r2SCAN+rVV10 gives Li₂BeF₄ (lithium tetrafluoroberyllate) [Cmcm] a V/N of 13 Å³/atom. Measurements on Li2BeF4 (R-3) find a volume of 10.82 Å³/atom (diffraction).
optB86b-vdW gives TlF [P213] a V/N of 21 Å³/atom. In the lab, TlF (Pma2) shows a volume of 21.63 Å³/atom (diffraction).
r2SCAN+rVV10 predicts that SnVS₂ [P6̄m2] has a V/N of 19 Å³/atom.
r²SCAN predicts that Pa₂PbC [P6₃/mmc] has a V/N of 22 Å³/atom.